{"formula": "CuGa3", "sg": "Cmmm", "xc": "DFT-PBEsol", "V/N [Å³/atom]": 15.6}
{"formula": "Al₈Cu₄Lu", "sg": "I4/mmm", "xc": "DFT-HSE06", "density of states N(E) averaged over approximately EF ± 0.4 eV [states/eV per atom]": 0.203}
{"formula": "Cu₄La₂GeSb₃", "sg": "P4̄m2", "xc": "DFT-HSE06", "remark": "doubtful", "density of states N(E) averaged over approximately EF ± 0.2 eV [states/eV per atom]": 0.164}
{"formula": "Bi₂CoLa₄", "sg": "Cmmm", "xc": "DFT-HSE06", "density of states N(E) averaged over approximately EF ± 0.2 eV [states/eV per atom]": 0.559, "energy per atom referenced to the I4/mmm structure [meV atom⁻¹]": 72.60}
{"formula": "Ba6MoWO12", "sg": "R-3", "case": "+2% biaxial strain in the (10-10) plane, other dimensions held", "xc": "DFT-r2SCAN", "mean in-plane stress (negative in compression) [GPa]": 3.511}
{"formula": "delafossite MnCuO₂", "sg": "R3̄m", "xc": "DFT-PBEsol", "density of states N(E) averaged over approximately EF ± 0.2 eV [states/eV per atom]": 0.461, "mean Fermi speed [10⁵ m/s]": 1.931, "spin polarisation near the Fermi level [%]": 92.26, "maximum atom-resolved spin moment [μB]": 3.697, "measured": "MnCuO2 (triclinic, magnetically ordered, P-1): ordered moment = 3.05 μB (powder, for Mn, earlier neutron diffraction)"}
{"formula": "Sn₄CuAg₂Co", "sg": "P3m1", "xc": "PET-OMat-S (machine-learned potential)", "V/N [Å³/atom]": 20.9}
{"formula": "CrRbSe₂", "sg": "R3̄m", "xc": "WC", "lowest optical-branch frequency at the BZ center (negative for an imaginary mode) [cm^-1]": 75.55}